1. Re4Os11Cu (Amm2), no spin: r2SCAN meta-GGA calculated band gap 0.0 eV
2. tetragonal Cu2MgSnTe4 (No. 82): HSE06 hybrid DFT calculated band gap 0.7 eV
3. LiZn2PSe (R3m): r2SCAN+rVV10 calculated band gap 1.7 eV
4. monoclinic GeO7V2 (No. 12): r2SCAN+rVV10 calculated band gap 0.3 eV
5. palmierite-type barium orthovanadate: DD-r2SCANH with spin-orbit coupling calculated band gap 6.7 eV; vs measured: band gap 3.8 eV (powder, diffuse reflectance)
6. orthorhombic CaNaO4V (No. 63): HSE06 hybrid DFT calculated band gap 5.3 eV
7. Ca18Mg5PtO24 (P-1): PBE0 calculated band gap 4.0 eV
8. cubic Cu4MoO5 (No. 215): HSE06 hybrid DFT calculated band gap 3.6 eV
9. orthorhombic K2S2Zn (No. 72): HSE06 hybrid DFT calculated band gap 3.7 eV; vs measured: band gap 3.9 eV (powder, diffuse reflectance)
10. Li4NiHfO6 (C2): HSE06 hybrid DFT calculated band gap 2.9 eV
11. AgMg3Pd(PO4)3 (C2/c), start: HSE06: G₀W₀@HSE06 with spin-orbit coupling calculated band gap 4.6 eV
12. cubic potassium bismuth sulfide (No. 227): G0W0 with spin-orbit coupling calculated band gap 1.9 eV; vs measured: KBiS2 (R-3m): band gap 1.55 eV (powder, diffuse reflectance)
13. Ti2Ni5Pd (P3m1): r2SCAN meta-GGA calculated band gap 0.0 eV
14. trigonal Mg3Si2Te6 (No. 163): HSE06 hybrid DFT calculated band gap 2.0 eV
15. orthorhombic S3ScY (No. 62): r2SCAN meta-GGA calculated band gap 2.1 eV
16. Ga4Sb3As (Pmn21), start: r²SCAN: GW (G₀W₀@r2SCAN) calculated band gap 0.8 eV; vs measured: GaAs0.25Sb0.75 (alloy, F-43m): band gap 0.68 eV (polycrystal, 300 K, optical)
17. cubic Ba23NaO48TcW7 (No. 216): r2SCANh calculated band gap 2.6 eV
18. monoclinic BaBeCa7Mn15P16 (No. 8): HSE06 hybrid DFT calculated band gap 1.1 eV
19. ZrCuSiAs-type AsLaOZn: HSE06 hybrid DFT calculated band gap 1.3 eV; vs measured: band gap 1.5 eV (tetragonal ZrCuSiAs-type, quoted from earlier work)
20. orthorhombic BaO7SrTa2 (No. 71): an optimally tuned hybrid with spin-orbit coupling calculated band gap 4.4 eV
21. monoclinic FMg8O31S7Ta (No. 8): r2SCAN0 calculated band gap 8.5 eV
22. monoclinic CdO24Si12 (No. 8): HSE06 hybrid DFT calculated band gap 4.0 eV
23. tetragonal InLaPo (No. 129): DFT (PBEsol) calculated band gap 0.0 eV
24. CsSc20S22 (Pmm2): DFT (PBEsol) calculated band gap 0.0 eV